Within HISS, a neutral Tl interstitial in YTlGeBr6 (P312) (27-atom cell) (remark: doubtful) is found to have a calculated energy gap between occupied and unoccupied states of 0.567 eV.
Ta2Mn3Si (P63/mmc) was studied in PET-OMat-S (machine-learned potential), where its formation enthalpy equals -0.46 eV atom⁻¹.
Ta4NbMo5 (P4/mmm) was studied in TASK, where its N(E) within ~0.2 eV of EF equals 0.641 states/eV per atom.
Within LDA, InZnCaBa (F-43m) is found to have a N(E) within ~0.4 eV of EF of 0.772 states/eV per atom.
A 2D sheet of In2Te5(II) (1 layer) was studied in MS-PBEl (remark: doubtful: it includes the strain energy of another functional's geometry), where its formation enthalpy equals -0.23 eV atom⁻¹.
Within rev-vdW-DF2, a vanadium dopant on a Ti site in MoTiS4 (P-6m2) (1 in 4) is found to have a length of lattice vector a of 3.221 Å, a c-axis length of 12.09 Å, an average bond length at the dopant site (6 nearest neighbors) of 2.361 Å and a relative variation of the volume per atom of -1.388 %.
Within MGGAC, a 2D sheet of In2Sb4Se4Te5 (Cm) (1 layer) is found to have an IP of 5.64 eV.
La substituting for Y in Y2Pt3Cu (P63/mmc) (1 in 12) was studied in r²SCAN, where its substitutional energy equals 0.39 eV.
zinc-blende AlP (F-43m) was studied in HSE, where its calculated largest gap near EF equals 2.337 eV and its calculated energy gap between occupied and unoccupied states equals 2.337 eV. In experiments on it, the band gap is 2.5 eV.
The neutral Ta vacancy (9-fold site) in T2-Ta5B2Si (32-atom cell, from the pure elements) was studied in r²SCAN, where its formation energy equals 4.76 eV.
A Ga dopant on a Si site in AlAgSiO4 (I-4) (1 in 5) was studied in DD-PBE0, where its calculated energy gap between occupied and unoccupied states equals 0.000 eV, its total magnetic moment per cell equals 1 Bohr magnetons and its maximum site-projected spin moment equals 0.118 Bohr magnetons.
The (11-20) surface of CaScBi2 (R-3m) (12.7 Å film) was studied in WC (remark: doubtful: it includes the strain energy of another functional's geometry), where its surface energy equals 0.75 J m-2.